DFT results

| crystal | symmetry | system | method | result | lab value |
|---|---|---|---|---|---|
| wurtzite AlN | - | under biaxial strain of +1.5% in the (0001) plane | DFT (PBE) | lattice constant a 3.176 Å; lattice constant c 4.974 Å; density 3.134 g/cm³; mean distance to the nearest neighbour 1.918 Å; shortest distance from Al to its first shell of neighbours 1.918 Å; longest distance from Al to its first shell of neighbours 1.920 Å | unstrained AlN (P63mc): a = 3.112, c = 4.982 Å (300 K); unstrained AlN (wurtzite, P63mc): density 3.3 g/cm³ (298 K) |
| Al2 N1 P1 | #160 | uniaxially strained by -1% along [11̄00] | DFT (PBEsol) | lattice constant a 3.424 Å; lattice constant c 17.46 Å; density 2.762 g/cm³; mean distance to the nearest neighbour 2.022 Å; shortest distance from P to its first shell of neighbours 2.249 Å; longest distance from P to its first shell of neighbours 2.343 Å | - |
| Ba₂YPaO₆ (barium yttrium protactinium oxide) | #225 | - | r2SCAN meta-GGA | lattice constant a 8.799 Å; density 6.734 g/cm³; mean distance to the nearest neighbour 2.362 Å; shortest distance from Y to its first shell of neighbours 2.232 Å; longest distance from Y to its first shell of neighbours 2.232 Å | a = 8.718 Å (X-ray powder camera) |
| Ge6 Pb1 Si4 Sn1 | #6 | under biaxial strain of -3% in the (010) plane | r2SCAN meta-GGA | lattice constant a 5.605 Å; lattice constant b 4.142 Å; lattice constant c 11.82 Å; density 5.286 g/cm³; mean distance to the nearest neighbour 2.382 Å; shortest distance from Ge to its first shell of neighbours 2.352 Å | - |